DFT results

Rb₂ZnGeTe₄ (C2) by r2SCAN -> formation enthalpy -0.71 eV/atom
CrSbO4 (Cmmm) by r2SCAN+U -> largest site-resolved magnetic moment 2.44 μ_B, magnetization 0.00 T, lowest energy among non-FM spin configurations, referenced to FM -2 meV per magnetic atom
potassium hexachlorohafnate (P2₁/c) by r2SCAN -> calculated density 2.95 g cm⁻³, formation energy ΔEcp relative to the most competing phases -99 meV per atom, cohesive energy per atom 4.03 eV/atom
lithium magnesium orthosilicate (I4̄) by r2SCAN -> mean atomic volume 10.2 Å³/atom; vs measured: Li2MgSiO4 (P21/c): volume 10.51 Å³/atom (diffraction)
Ba₂MnF₆ (I4/mmm) by HSE06 -> mean atomic volume 16.1 Å³/atom
V₂Pt₃ (Cmmm) by r2SCAN+D4 -> net spin moment 0.35 μ_B/atom
AgWF₈ (P6₃mc) by r2SCAN+U+rVV10 -> mean atomic volume 13.7 Å³/atom
CuFeI3 (C2221) by r2SCAN+rVV10 -> largest site-resolved magnetic moment 3.39 μ_B, magnetization 0.00 T, lowest energy among non-FM spin configurations, referenced to FM -26 meV per magnetic atom